Crystal & Symmetry & System & Method & Calculated bandgap energy [eV] & measured \\
\hline
(001)-oriented TiO$_{2}$-II surface & Pbcn & 9.8 Å thick film & HSE06 & 4.0 & TiO2 (Pbcn): band gap = 3.18 eV (powder, nanostructure, valence-loss EELS and UV-VIS diffuse reflectance) \\